Calculated properties

Compound  Space group  Case  measured  Method  Result
platinum zinc fluoride (PtZnF4)  I-4  -  -  HSE06 hybrid DFT  calculated band gap 2.27 eV
TaCuSn  P63/mmc  -  -  HISS  calculated band gap 0.00 eV
intermetallic TiPd7  Fm-3m  -  -  PET-OMat-S (machine-learned potential)  lowest optical phonon at the zone centre (negative if imaginary) 18.92 cm⁻¹
LiZn2ScSe4  I-42m  at 0.5 GPa  -  PBEsol0  lowest optical phonon at the zone centre (negative if imaginary) 67.52 cm⁻¹
LiIn2AsTe2  I-4m2  -  -  LDA+SOC  lowest optical phonon at the zone centre (negative if imaginary) 38.07 cm⁻¹
intermetallic W2Mo2Ru3Pt  Cmm2  -  -  r2SCAN meta-GGA  density of states within about 0.2 eV of the Fermi level 0.890 states/eV per atom
Rb2AcYTeS3  Pm  -  -  r2SCAN meta-GGA  volume 32.8 Å³/atom
Ga2Al3Sb3As2  Imm2  -  -  PET-OMat-S (machine-learned potential)  volume 27.3 Å³/atom
Pb2SSe  P-4m2  -  PbS0.5Se0.5 (alloy, Fm-3m): band gap 0.33 eV (300 K)  HSE12  calculated smallest direct gap 1.313 eV
V2TaSn  Cmcm  -0.75% biaxial strain in the (001) plane  -  BLYP  density of states within about 0.2 eV of the Fermi level 0.898 states/eV per atom
hafnium zirconium platinum sulfide (HfZrPtS6)  P3m1  -  -  rVV10  hole mass (harmonic mean over directions) 0.857 m_e; shear modulus (Hill average) 27.89 GPa; Young's modulus (Hill average) 68.96 GPa; elastic constant C11 148.7 GPa; elastic constant C12 34.48 GPa
copper arsenide (Cu2As)  P4/nmm  -  -  r2SCAN+rVV10  density of states within about 0.2 eV of the Fermi level 0.316 states/eV per atom